Computed values

GaAlAs2 (space group Pmc21), (0 1 0) surface plane, 13.8 Å film by PBEsol => ionization potential 5.12 eV
Al6P3Sb2As (space group C2), (100) surface, 18.4 Å film by PBE => E_surf 0.61 J/m^2
quartz-type germanium dioxide by PBEsol => volume 13.6 Å3/atom; vs measured: volume 13.53 Å³/atom (diffraction)
MgLuYAl (space group F-43m) by PBEsol => unit-cell edge length a 7.202 Å, density ρ 5.604 g cm⁻³, nearest-neighbor distance averaged over all atoms 3.118 Å, minimum interatomic distance 3.118 Å
H4NF (space group P63mc), (10-10) surface plane, 3.8 Å film by LDA => E_vac − E_CBM 1.23 eV
Sn2ZnO3 (space group C2/m), (1 0 0) surface plane, 13.3 Å film by PBEsol => E_vac − E_CBM 3.06 eV
Mg2CdZnO4 (space group Cm), (0 1 0) surface plane, 8.4 Å film by WC => E_vac − E_CBM 3.82 eV
GeSi5 (space group Imm2), (100) surface, 5.8 Å film, hydrogen-capped by PBEsol => slab thickness between the outermost non-H nuclei 3.875 Å, minimum interatomic distance excluding H atoms 2.343 Å
GaS (gallium(II) sulfide) (space group R-3m) by vdW-DF-C09 => volume 21.6 Å3/atom; vs measured: GaS (P63/mmc): volume 21.57 Å³/atom (diffraction)
YNbO4 (yttrium niobate) (space group P21), (1 0 0) surface plane, 5.2 Å film by PBE => E_surf 0.79 J/m^2
Ta2AsP (space group P-6m2), (11-20) surface plane, 8.3 Å film by revPBE => DOS within ~0.2 eV of EF 0.440 states/eV per atom
CoPd (space group R-3m), (10-10) surface, 5.3 Å film by PBE (remark: doubtful: it includes the strain energy of another functional's geometry) => E_surf 1.88 J/m^2
Bi2Te3 (bismuth telluride) (space group R-3m), 2D sheet, 2 layers by PBE+D3(BJ) => E_vac − E_CBM 4.41 eV; vs measured: Bi2Te3 (R-3m): electron affinity 5.2 eV
Ti6Mo6Al23Ga (space group Imm2) by PBEsol => DOS within ~0.4 eV of EF 0.612 states/eV per atom
WMoSSe3 (space group Cm), 2D sheet, 1 layer by PBE => hole effective mass (harmonic mean over directions) 0.540 m_e
MnPS3 (manganese phosphorus trisulfide), 2D sheet by PBEsol => E_vac − E_CBM 5.09 eV